First-principles data

* rhombohedral As4 Cd1 In4 S1 (R3m): DFT-PBE volume 29.0 Å³/atom
* cubic perovskite CsCdF3, +3% equibiaxial strain in (111): DFT-PBE volume 19.5 Å³/atom
* α-quartz SiO2: vdW-DF-C09 volume 11.7 Å³/atom [measured: volume = 12.58 Å³/atom (diffraction)]
* laitakarite (Bi4Se3) (R-3m), +1% biaxial strain in the (11-20) plane: PBE+D3(BJ) volume 30.2 Å³/atom [measured: unstrained Bi4Se3 (R-3m): volume = 30.08 Å³/atom (diffraction)]
* trigonal Si5 Sn1 (P3m1): DFT (LDA) volume 21.8 Å³/atom
* Fe2MnNi2 (R-3m): MACE-MPA-0 (machine-learned potential) volume 11.3 Å³/atom
* chalcopyrite CuGaSe2, at p = 6 GPa: revPBE+D3(BJ) volume 20.1 Å³/atom [measured: CuGaSe2 (I-42d) at ambient pressure: volume = 21.76 Å³/atom (293 K, diffraction)]
* rhombohedral C3 Ti4 (R3m), ε_[0001] = +1%, uniaxial: MACE-MPA-0 (machine-learned potential) volume 11.8 Å³/atom
* Ni4Cd3Ge3 (P2/m), at 5 GPa: DFT-PBEsol volume 14.8 Å³/atom
* K2HF (P4/mmm): PET-MAD-S 1.6 (machine-learned potential) volume 20.1 Å³/atom
* cubic N1 Nb1 (Fm-3m): DFT (LDA) (remark: doubtful: the cell's symmetry or starting geometry may have kept it from a lower structure) volume 10.4 Å³/atom [measured: volume = 10.47 Å³/atom (diffraction)]
* rock-salt VC (Fm-3m), at 12 GPa: DFT-r2SCAN volume 8.6 Å³/atom [measured: VC (Fm-3m) at ambient pressure: volume = 9.14 Å³/atom (diffraction)]
* orthorhombic ordered Ga0.25Al0.75As (Amm2), +1.2% equibiaxial strain in (100): PET-MAD-S 1.6 (machine-learned potential) volume 23.3 Å³/atom
* trigonal Ga2 Ge2 Te5 (P-3m1): rev-vdW-DF2 volume 27.1 Å³/atom
* tetragonal Li2 O6 Sb1 Ta1 (P4/m), at p = 6 GPa: PET-OMAD-S (machine-learned potential) volume 10.9 Å³/atom
* rhombohedral As1 Li2 Nb1 O6 (R3): DFT-PBEsol volume 10.3 Å³/atom
* rhombohedral C1 Ge4 Si5 (R3m), +2% equibiaxial strain in (0001): DFT-PBE volume 20.4 Å³/atom
* hexagonal Al1 Co8 Eu2 Ho1 (P63/mmc): PBE+U volume 15.4 Å³/atom
* zinc-blende GaAs: bond-order (force field) volume 22.7 Å³/atom [measured: volume = 22.59 Å³/atom (diffraction)]
* orthorhombic ordered Ta0.4Nb0.6C (Immm), ε_[100] = -1.5%, uniaxial: DFT-r2SCAN volume 11.1 Å³/atom
* TaWS4 (P-6m2): PBE+D3(BJ) volume 18.1 Å³/atom
* monoclinic Al1 As4 In4 P1 (Cm): DFT-PBEsol volume 26.4 Å³/atom
* β-Si3N4, -0.8% equibiaxial strain in (0001): GFN1-xTB (tight binding) volume 11.2 Å³/atom [measured: unstrained Si3N4 (P63/m): volume = 10.39 Å³/atom (200 K, diffraction)]
* monoclinic Mg1 O3 Zn2 (Cm), +1.2% equibiaxial strain in (100): MACE-MPA-0 (machine-learned potential) volume 12.4 Å³/atom